Computed values

tetragonal AlMn3Cr2 [P4/mmm], +3% biaxial strain in the (001) plane by DFT (LDA) => average DOS within approximately ±0.2 eV of the Fermi level 0.792 states/eV per atom, strain energy 31.05 meV atom⁻¹, average in-plane normal stress (+ tensile, − compressive) 14.88 GPa
rhombohedral GaMo2C [R3m] by DFT-PBEsol => ΔE_f -0.19 eV/atom
B20 ruthenium monosilicide, -2% biaxial strain in the (111) plane by PET-MAD-S 1.6 (machine-learned potential) => average volume per atom 12.8 A^3/atom
HfTiSe6 [Pm] by DFT-r2SCAN (remark: doubtful: it includes the strain energy of another functional's geometry) => ΔE_f -1.05 eV/atom
tetragonal AgRbS [P4/nmm] by revTPSS => effective mass of electrons 0.21 m_e
monoclinic SnSiGe4N8 [Pm] by DFT-PBEsol (remark: doubtful: two programs disagree under PBEsol) => ΔE_f -0.20 eV/atom
triclinic Zn4Si3GeN8 [P1] by DFT-r2SCAN => lowest optical phonon frequency at Γ (imaginary shown as negative) 141.2 cm⁻¹, average ε_∞ 4.943, long-wavelength refractive index n_∞ averaged over polarisation directions 2.223
tetragonal magnesium germanium nitride [I-42d], -2.4% biaxial strain in the (110) plane by DFT-r2SCAN => strain energy 13.32 meV atom⁻¹, average in-plane normal stress (+ tensile, − compressive) -7.355 GPa
tetragonal Pt2TiZrSi2 [P-4m2] by DFT (LDA) => average volume per atom 17.3 A^3/atom
tetragonal Al2GeSe [I-42d], +2% biaxial strain in the (001) plane by DFT-PBEsol (remark: without LO-TO splitting) => highest optical phonon frequency at Γ 375 cm⁻¹
orthorhombic AlIn3P3As [Amm2], +2.4% biaxial strain in the (010) plane, other dimensions held by DD-RSH-CAM => computed E_g 1.27 eV
orthorhombic Al2In3P4Sb [Imm2], -1.6% uniaxial strain along [100] by DFT-r2SCAN => lowest optical phonon frequency at Γ (imaginary shown as negative) 44.77 cm⁻¹
hexagonal tungsten digermanide [P6_222] by DFT-HSE06 => lowest optical phonon frequency at Γ (imaginary shown as negative) 118.0 cm⁻¹
orthorhombic AlGa2In2Sb5 [Imm2] by evGW0@r2SCAN => computed E_g 0.97 eV
tetragonal digallium pentatelluride [I4/m] by MGGAC => computed smallest direct gap 1.806 eV; vs experiment: Ga2Te5 (I4/m): smallest direct gap = 1.36 eV (film, optical absorption corrected for scattering)
monoclinic Pt2SnHfSe8 [P2/m], -2.4% uniaxial strain along [100] by rVV10 => lowest optical phonon frequency at Γ (imaginary shown as negative) -68.10 cm⁻¹